Calculated properties

FeSn (iron monostannide) in P6/mmm, in the FeGe lattice
functional: TM
magnetic moment: 0.66 μB per atom

MnNi6Al in P4/mmm, in the MnNi6In lattice
functional: MS1
magnetic moment: 0.86 μB per atom
measured: unstrained Mn0.5Al0.5Ni3 (alloy, Pm-3m): saturation moment per atom 0.465 μB (Spontaneous magnetisation extrapolated to 0 K)

Co2Cu7Sn3 in Imm2
functional: GGA-PBEsol
magnetic moment: 0.05 μB per atom

Mn2Co4AlSn in R-3m, in the Mn2Co4AlGe lattice
functional: GGA-PBEsol
magnetic moment: 1.13 μB per atom